monoclinic BeClH (P21/c, monoclinic) / r²SCAN+rVV10 / volume: 14.3 Å³/atom
hexagonal B2CeIr3 (P6/mmm, hexagonal) / DFT (PBE) / volume: 13.8 Å³/atom; vs experimental value: volume 13.48 Å³/atom (diffraction)